LDA predicts that CaZn2O3 [P3m1] (remark: doubtful) has a direction-averaged hole mass mh (harmonic mean) of 1.167 m_0.
PBEsol gives Al6 As1 S4 [Cmcm] a mean atomic volume of 18.7 Å³ per atom.
r2SCAN+D3(BJ) predicts that Al1 Ge1 S3 [P-31m] has an elastic stiffness c13 of 7.02 GPa, an elastic stiffness c33 of 35.49 GPa, an elastic stiffness c44 of 3.85 GPa and a Poisson's ratio (Voigt–Reuss–Hill average) of 0.277.
PBEsol gives F2 I4 Pb1 Rb2 [I4/mmm] a formation energy from the elements of -1.41 eV atom⁻¹.
r²SCAN gives C15 HfCo2 an elastic stiffness c44 of 105.7 GPa, a largest local magnetic moment (spin contribution) of 1.327 Bohr magnetons, a Poisson's ratio (Voigt–Reuss–Hill average) of 0.288, a longitudinal sound speed in the polycrystalline material of 5.038 km/s, a transverse sound velocity vt of the polycrystalline aggregate of 2.748 km/s and a Debye temperature (elastic) of 382.0 K. In experiments on HfCo2 (Fd-3m), the Debye temperature is 368 K (from elastic constants).
HSE06 gives Sc4P2SbAsO16 [Immm] (-2.4% uniaxial strain along [010]) a computed smallest valence-to-conduction band gap at the same k-point of 2.659 eV and a median of the energy distribution of optical transitions of 10.85 eV.
PBEsol predicts that Ge8 V3 W1 [Immm] has a formation energy from the elements of -0.20 eV atom⁻¹.
TASK gives LiSr2AuO4 [P4/mmm] a computed smallest valence-to-conduction band gap at the same k-point of 2.164 eV.
PBEsol gives Zn2SSe [Cm] a mean atomic volume of 20.8 Å³ per atom.
PBEsol predicts that Cu2 Hf1 Zn1 [P4/mmm] has an elastic stiffness c44 of 76.68 GPa.
WC predicts that Sn1 Ti3 [Pm-3m] (biaxial ε∥ = -1.6%, (001) plane) (remark: doubtful: the average over energy may be far from the value at the Fermi level itself, and can even change the other way) has an electronic density of states near the Fermi level (within about 0.2 eV) of 1.443 states/eV per atom.
PET-OMAD-S (machine-learned potential) gives Ag2 Al1 [Cmcm] a formation energy from the elements of -0.12 eV atom⁻¹.
BEEF-vdW predicts that Cu3AlGa2Te6 [P31m] has an electronic density of states near the Fermi level (within about 0.4 eV) of 0.255 states/eV per atom.
PBEsol gives B1 C1 Co1 Sc1 [Pm] (Pm ordered phase, 33% dissimilar pairs) a ΔE relative to the Pmm2 configuration of -13.80 meV atom⁻¹.
DD-RSH-CAM gives C14H12N2O4 [P-1] (+1.6% biaxial strain in the (001) plane) a computed band gap Eg of 5.84 eV.
PET-MAD-S 1.6 (machine-learned potential) predicts that Al2 As3 Ga2 Sb1 [R3m] (remark: without LO-TO splitting) has a highest-frequency Γ mode without LO–TO splitting of 373 cm⁻¹.
r2SCAN+rVV10 predicts that tritin tetroxide [P2_1/c] (+1.5% axial strain in the [001] direction) has a me* of 0.54 m_0.
PBEsol gives nickeline (nickel arsenide) [P6_3/mmc] (biaxial ε∥ = +3%, (10-10) plane) a mean atomic volume of 14.2 Å³ per atom. In the lab, unstrained NiAs (P63/mmc) shows a volume of 14.07 Å³/atom (diffraction).
PBEsol predicts that vanadium digermanide [I4/mmm] has a reflectivity at 589 nm of 55.47 %, an index of refraction n for 589 nm light of 4.785, an index of refraction n for 193 nm light of 1.239 and an extinction coefficient at 193 nm of 3.332.
r²SCAN gives Cd1 Fe6 Ga1 [P4/mmm] a computed band gap Eg of 0.00 eV.
rev-vdW-DF2 gives Bi2 Ge2 S5 [P-3m1] (P-3m1 ordered phase, 14% dissimilar pairs) a formation energy from the elements of -0.35 eV atom⁻¹.
PET-OMAD-S (machine-learned potential) gives As2 Ba2 Cu1 Li1 [P-6m2] an elastic stiffness c44 of 30.47 GPa, a Poisson's ratio (Voigt–Reuss–Hill average) of 0.231, a longitudinal sound speed in the polycrystalline material of 3.953 km/s, a transverse sound velocity vt of the polycrystalline aggregate of 2.338 km/s and a Debye temperature (elastic) of 263.0 K.
HSE06 gives Ag3Cu3Ga2 [Pmmm] a mean atomic volume of 15.0 Å³ per atom.
PBEsol gives Ag4 In4 S3 Se5 [P1] (biaxial ε∥ = +1%, (001) plane) a strain-induced change in total energy of 1.128 meV atom⁻¹ and an average in-plane stress (σxx + σyy)/2 (tensile > 0) of 0.724 GPa.
LDA+SOC gives Hf1 Nb9 [P4/mmm] an electronic density of states near the Fermi level (within about 0.2 eV) of 1.587 states/eV per atom.
PBEsol predicts that Be1 Ga2 Te4 [I-4] (+2% biaxial (001) strain at constant perpendicular cell length) has a me* of 0.35 m_0.
PET-OMat-S (machine-learned potential) predicts that Ni3 Sn1 [I4/mmm] has a mean atomic volume of 12.9 Å³ per atom. Measurements on Ni3 Sn1 (Fm-3m) find a volume of 13.37 Å³/atom (diffraction).
r2SCAN+rVV10 predicts that Co5 Mo1 Ni1 Ta1 [P4/mmm] (remark: doubtful: it includes the strain energy of another functional's geometry) has a formation energy from the elements of -0.01 eV atom⁻¹.
HSE06+D3 gives Cl4 H2 Si2 [P2_1/c] (at 2 GPa) a largest Si–ligand distance in the first coordination shell of 1.468 angstrom and a volume strain εV of -18.05 %.
SCAN predicts that Ag2 Cu1 Sn3 Y3 [P-62m] has an electronic density of states near the Fermi level (within about 0.2 eV) of 0.557 states/eV per atom.
GFN1-xTB (tight binding) predicts that Al1 Ga1 In2 P4 [R3m] (biaxial ε∥ = -1.6%, (0001) plane) has a mean atomic volume of 23.5 Å³ per atom.
PBEsol gives Mo3 Ta4 W1 [Fmmm] a mean atomic volume of 16.3 Å³ per atom.